1. ZrNb2SiC4 (space group P3m1): HSE12s calculated energy gap 0.00 eV
2. rhombohedral Mg3Y4Sn (space group R-3m), -2.4% uniaxial strain along [11-20]: HSE06 hybrid DFT calculated energy gap 0.00 eV
3. rhombohedral MgCoNi3O8 (space group R-3m): r2SCAN meta-GGA calculated energy gap 0.00 eV
4. tetragonal HfPd8 (space group I4/mmm), +1% uniaxial strain along [001]: AM05 calculated energy gap 0.00 eV
5. monoclinic IrNiCu2 (space group C2/m), +2% biaxial strain in the (100) plane: DFT (PBEsol) calculated energy gap 0.00 eV
6. tetragonal SrCuSeF (space group P4/nmm), +1.5% biaxial strain in the (001) plane, other dimensions held: HSE06 hybrid DFT calculated energy gap 2.36 eV; vs observed: SrCuSeF (P4/nmm): optical gap 2.8 eV (at an unstated temperature, by optical transmission, on a film)
7. cubic TiNi4Pt (space group F-43m), at 10 GPa: DFT (PBEsol) calculated energy gap 0.00 eV
8. cubic CsCoBr3 (space group Pm-3m): SCAN (remark: not the ground state) calculated energy gap 0.00 eV
9. trigonal HfTi3MoSe10 (space group P3m1): MS-B86bl calculated energy gap 0.00 eV
10. rhombohedral Ga6AlP6As (space group R3m), at 2 GPa: HSE06 hybrid DFT calculated energy gap 1.96 eV
11. monoclinic TiCo5 (space group Cm), +0.75% biaxial strain in the (010) plane: PBEsol+DMFT calculated energy gap 0.00 eV
12. Zn3V2O8 (space group R-3m), -1% biaxial strain in the (0001) plane: r2SCAN meta-GGA calculated energy gap 3.03 eV; vs observed: unstrained Zn3V2O8 (Cmce): band gap 2.96 eV (powder, UV-vis absorption edge with integrating sphere)
13. cyclododecasulfur (S), at 6 GPa: HSE06+D3(BJ) calculated energy gap 2.33 eV; vs observed: S (Fddd) at ambient pressure: band gap 2.6 eV (300 K)
14. orthorhombic Pd5Zn3 (space group Cmmm), -1.5% biaxial strain in the (010) plane: DFT (PBEsol) calculated energy gap 0.00 eV
15. trigonal PbMg5Se4Te2 (space group P3m1): HSE06 hybrid DFT calculated energy gap 2.00 eV
16. TaPt4S7Se3 (space group P3m1), +6.75% shear strain between [1-100] and [0001]: rev-vdW-DF2 calculated energy gap 0.00 eV
17. tetragonal Cs2K3AuO2Te (space group P-4m2): DFT-LDA calculated energy gap 1.24 eV
18. tetragonal CdPbTe2 (space group P4/mmm): HSE06 hybrid DFT calculated energy gap 0.00 eV
19. Ti2Ru2CoCuAl2 (space group I-4): HSE06 hybrid DFT calculated energy gap 0.00 eV
20. CeHI2 (space group R3m): r²SCAN+D3(BJ) calculated energy gap 0.31 eV
21. monoclinic Zr2FeSi2 (space group C2/m), -1% uniaxial strain along [001]: MS0 calculated energy gap 0.00 eV
22. LiAs3O8 (space group C2/m), -3% biaxial strain in the (001) plane: HSE06 hybrid DFT calculated energy gap 3.61 eV
23. cubic V3GaC (space group Pm-3m): LDA (VWN) calculated energy gap 0.00 eV
24. monoclinic NiWO4 (space group P2/c): HISS (remark: not the ground state) calculated energy gap 4.51 eV; vs observed: band gap 3.0 eV (monoclinic wolframite, powder, 300 K, optical absorption)